First-principles data

CdPb3O4 (P4mm), sheet, 2 layers by r²SCAN+D3(BJ) (remark: doubtful) -> VBM depth below vacuum 4.3 eV
Al4SbAs3 (No. 215), Se_{Sb}, 1 of 4 replaced by r²SCAN+D3(BJ) -> theoretical largest energy gap near the Fermi level 1.113 eV, theoretical energy gap between occupied and unoccupied states 0.000 eV
(010) orthorhombic CsPbBr3 surface, 6.8 Å slab by GGA-PBEsol -> VBM depth below vacuum 5.9 eV [expt.: CsPbBr3 (Pnma): ionisation energy 5.8 eV (film)]
(001) rock-salt HfN surface (No. 225), 4.5 Å slab by WC -> theoretical band gap 0.0 eV [expt.: bulk HfN (Fm-3m): band gap 0 eV (a metal, no gap)]
InBNSb (No. 156) by PET-OMAD-S (machine-learned potential) -> bulk modulus 96 GPa
Ge2SSe (No. 26), atomically thin sheet, 3 layers thick by rev-vdW-DF2 -> theoretical band gap 0.9 eV [expt.: bulk Ge2SSe (alloy, Pnma): band gap 1.38 eV (polarised absorption and photoreflectance)]
Li3GaAl2O6 (C2/m) by GGA-PBEsol -> polycrystalline shear wave velocity 4.945 km/s, elastic-constant Debye temperature T_D 803.9 K
Ag (Fm-3m), neutral Ag interstitial, 27-atom cell by GGA-PBEsol (remark: doubtful) -> DOS near E_F (about ±0.4 eV) 0.244 states/eV per atom
(111) L12 TiZn3 surface, 4.5 Å slab by optB86b-vdW (remark: doubtful) -> DOS near E_F (about ±0.2 eV) 0.670 states/eV per atom
WCrS2Se2 (P3m1), Sb substituting for S (next to 3 Cr), under -2% of biaxial strain in the (0001) plane, 1 in 8 by GGA-PBE (remark: doubtful: it includes the strain energy of another functional's geometry) -> substitution energy 1.8 eV
TiMoN2 (No. 164), B_{N}, 1 of 18 replaced by GGA-PBE -> DOS near E_F (about ±0.4 eV) 0.435 states/eV per atom
(110) body-centered cubic Ra surface, 17.9 Å slab by PET-MAD-S 1.6 (machine-learned potential) -> surface energy per unit area 0.2 J m⁻²
Al3In (Pm-3m) by TPSS -> DOS near E_F (about ±0.4 eV) 0.443 states/eV per atom, ΔE_mix vs. Fm-3m Al and Fm-3m In 157.8 meV per atom
(11-20) BaSrPI surface (No. 160), 6.9 Å slab by HSE06@PBE -> theoretical E_g^dir 1.468 eV
Be2ZnCdO4 (No. 6) by DFT-LDA (remark: doubtful) -> harmonic mean of the directional hole effective masses 1.002 m₀
Sb6SSe4Te4 (No. 8) by rVV10 -> theoretical largest energy gap near the Fermi level 0.236 eV, theoretical energy gap between occupied and unoccupied states 0.236 eV
(100) NdAu2Si2 surface (No. 139), 4.3 Å slab by GGA-PBEsol (remark: not the ground state) -> nearest-neighbor distance averaged over all atoms 2.608 angstrom, z_max − z_min of the slab's atomic positions 2.190 angstrom, minimum distance between any two atoms 2.485 angstrom
InSbSTe2, atomically thin sheet by HSE (remark: doubtful) -> VBM depth below vacuum 6.1 eV
Ti2SiGe (No. 12), Ti_{Ge}^{×}, 32-site supercell, all Δμ = 0 relative to the elemental phases by GGA-PBE -> defect formation energy 0.3 eV
Ni3FePd5Co3 (No. 157) by PET-OMat-S (machine-learned potential) -> cell volume per atom 13 A^3/atom
(110) η-AuSn4 surface (No. 68), 8.6 Å slab by r²SCAN -> DOS near E_F (about ±0.2 eV) 0.441 states/eV per atom
(11-20) InGaMgO4 surface (No. 160), 5.0 Å slab by GGA-PBE -> VBM depth below vacuum 5.6 eV
Ge3N4 (No. 159), H_{i}^{×}, 28-site supercell, μ_N at the N-rich limit by PBE+D3(BJ) (remark: doubtful: it includes the strain energy of another functional's geometry) -> defect formation energy 1.3 eV
Si10C8SnGe (No. 1) by TPSS (remark: doubtful: it includes the strain energy of another functional's geometry) -> formation energy per atom 0.2 eV atom⁻¹
(001) Cu2Sb-type MnAlGe surface, 11.7 Å slab by GGA-PBEsol -> work function φ 4.6 eV
(010) NaLiAl2O4 surface (No. 12), 7.1 Å slab by GGA-PBE -> E_vac − E_CBM 2.2 eV
Zr3CN2 (No. 164), Hf_{Zr} (next to 3 C and 3 N), 1 of 12 replaced by GGA-PBEsol -> substitution energy -0.1 eV
ZrSe3, P_{Se} (4-fold site) in a sheet, 1 of 24 replaced by GGA-PBE -> lattice parameter along the a axis 3.750 angstrom, unit cell dimension b 5.456 angstrom, out-of-plane distance between the outermost atoms 6.273 angstrom, mean distance between the dopant and its 4 nearest neighbours 2.769 angstrom, areal strain based on area per atom -1.272 %
Ga4AlSb5 (R3m), (11-20) surface, 8.8 Å film by GGA-PBEsol (remark: doubtful: it includes the strain energy of another functional's geometry) -> surface energy per unit area 0.5 J m⁻²
YScNb2O8 (P2), neutral Nb vacancy (4-fold site), 24-atom cell by GGA-PBEsol -> total spin moment per cell 5.001 Bohr magnetons, maximum spin magnetic moment on a single atom 0.867 Bohr magnetons
PbCdSSe (P63mc), (10-10) surface, 3.6 Å film by r²SCAN -> VBM depth below vacuum 5.3 eV
aurostibite (AuSb2), (001) facet, 6.8 Å slab by GGA-PBE -> nearest-neighbor distance averaged over all atoms 2.752 angstrom, z_max − z_min of the slab's atomic positions 4.988 angstrom, minimum distance between any two atoms 2.749 angstrom